crystal & space group & system & theory & remark & result & experiment \\
\hline
monoclinic Ni2Se3S & C2/m & C2/m configuration, 33% heteroatomic pairs & BEEF-vdW & doubtful: it includes the strain energy of another functional's geometry & total energy minus that of the C2/m configuration in which 42% of pairs are unlike 0.748 meV/atom & - \\
Ge5Si10C & P3m1 & +2% biaxial strain in the (0001) plane, other dimensions held & HSE06 & - & computed energy gap 0.00 eV & - \\
trigonal InGa2Al3N6 & P3m1 & -2.25% biaxial strain parallel to (0001) & PBEsol & - & volume 11.2 Å³ per atom & - \\
beta-Mn-type Mo3Al2C & - & +1.5% biaxial strain parallel to (110) & r2SCAN & - & volume 13.7 Å³ per atom & - \\
orthorhombic FeCo3 & Pmmn & - & PET-OMat-S (machine-learned potential) & - & Debye temperature from elastic constants 426.9 K & - \\
cubic Co2GaGe & Fm-3m & - & r2SCAN & - & bulk modulus 180 GPa & - \\
rhombohedral AsSb2S4 & R-3m & - & HSE06 & - & electronic density of states near the Fermi level (within about 0.2 eV) 0.311 states/eV per atom & - \\
tetragonal LaAgGe2Al & I-4m2 & - & HSE06 & - & electronic density of states near the Fermi level (within about 0.2 eV) 0.281 states/eV per atom & - \\
Ca2CdTe3 & Immm & - & LDA & - & bulk modulus 52 GPa & - \\
U2Pt2In & P4/mbm & - & r2SCAN & not the ground state; doubtful & volume 22.6 Å³ per atom & - \\
orthorhombic nickel molybdate & Cmcm & moments aligned in the same direction & r2SCAN & - & highest spin magnetic moment among all atomic sites 1.645 μ_B & NiMoO4 (C2/m): ordered moment = 1.62 μB (for Ni, 1.5 K, neutron powder diffraction) \\
trigonal AgCo4Ni3 & P3m1 & - & r2SCAN & - & volume 11.5 Å³ per atom & - \\
trigonal SnSi4C & P3m1 & - & LDA & - & volume 17.3 Å³ per atom & - \\
monoclinic Cu4PbSiS4Se2 & Cm & - & PBEsol & - & volume 19.8 Å³ per atom & - \\
LiMgLa2Ru2Si4 & C222 & - & HSE06 & - & volume 18.2 Å³ per atom & - \\
triclinic C30H12O4 & P-1 & 4 GPa & HSE06+D3(BJ) & - & computed minimum direct band gap 1.742 eV & C30H12O4 (P-1): optical gap = 2.2 eV (film, UV-vis absorption onset) \\
Li2ZnSiO4 & C2/m & - & PBEsol & - & hole conductivity effective mass (directional harmonic mean) 1.270 m₀ & - \\
Pb2FeMoO6 & Fm-3m & - & PBEsol & - & magnetization M 0.40 Bohr magnetons per atom & - \\
rhombohedral ScIn3S6 & R32 & R32 configuration, 38% heteroatomic pairs & vdW-DF-cx & doubtful: it includes the strain energy of another functional's geometry & ΔEf -1.12 eV atom⁻¹ & - \\
hexagonal Mo3VS8 & P-6m2 & -0.75% biaxial strain parallel to (0001) & PBEsol & - & magnetization M 0.05 Bohr magnetons per atom & - \\
tetragonal Al3PAs2 & I-4m2 & - & GFN1-xTB (tight binding) & - & elastic constant C44 41.26 GPa; Poisson's ratio νH in the Hill approximation 0.300; HV (empirical estimate) 4.734 GPa; isotropic aggregate VP 5.714 km s⁻¹; shear sound speed (polycrystalline) 3.052 km s⁻¹; Debye temperature from elastic constants 364.9 K & - \\
rhombohedral potassium hexafluorotantalate & R-3m & - & r²SCAN+rVV10 & - & computed minimum direct band gap 7.024 eV & - \\
trigonal SiSb4Se7 & P-3m1 & - & BEEF-vdW & - & elastic constant C13 5.93 GPa; elastic constant C33 11.61 GPa; elastic constant C44 5.65 GPa; Poisson's ratio νH in the Hill approximation 0.214 & - \\
TlVN2 & Fd-3m & - & PBEsol & doubtful & hole conductivity effective mass (directional harmonic mean) 0.271 m₀ & - \\
orthorhombic SrPbGeSe4 & Ama2 & strained +3.6% in shear between [100] and [010] & rMGGAC & - & strong optical absorption onset E_onset at 10 μm⁻¹ 2.786 eV; R(589 nm) 24.00 %; refractive index at 589 nm 2.921; imaginary refractive index (589 nm) 0.000; refractive index at 193 nm 2.050; imaginary refractive index (193 nm) 1.828 & - \\
hexagonal Mg3La3NiPd2 & P-62m & +2% biaxial strain parallel to (10-10), zero out-of-plane strain & MACE-MPA-0 (machine-learned potential) & - & total energy per atom referenced to zero strain 7.168 meV/atom; avg. in-plane stress (+ = tension) 2.278 GPa & - \\
tetragonal Fe2CoB2 & P4/mbm & - & HISS & - & electronic density of states near the Fermi level (within about 0.2 eV) 0.188 states/eV per atom; spin polarization around the Fermi energy -27.43 %; highest spin magnetic moment among all atomic sites 2.683 μ_B & - \\
tetragonal Rb2KHoF6 & I4/m & - & PBEsol & - & ρ 4.167 g/cm^3; average nearest-neighbor distance ⟨dNN⟩ 2.342 Å; unit cell dimension a 6.433 Å; cell length c 9.417 Å; mean distance d_avg of the 6 nearest atoms from the K site 2.566 Å & - \\
tetragonal Zr2TiCu3 & P4/mmm & - & SevenNet-l3i5 (machine-learned potential) & - & elastic constant C44 46.56 GPa; Poisson's ratio νH in the Hill approximation 0.386; isotropic aggregate VP 4.791 km s⁻¹; shear sound speed (polycrystalline) 2.063 km s⁻¹; Debye temperature from elastic constants 272.1 K & - \\
Ga2Al2PSb3 & C2 & - & MACE-MPA-0 (machine-learned potential) & - & bulk modulus 56 GPa & - \\
cubic Mn3Ge & Pm-3m & under uniaxial strain of +3% in the [001] direction, other dimensions fixed & WC & - & magnetization M 1.30 Bohr magnetons per atom & unstrained Mn3Ge (D0_22, I4/mmm): saturation moment per atom = 0.23 μB (298 K, composition Mn3.4Ge) \\
cubic Au2SnSb & Fd-3m & - & r2SCAN & - & ρ 11.40 g/cm^3; average nearest-neighbor distance ⟨dNN⟩ 2.845 Å; unit cell dimension a 11.39 Å & - \\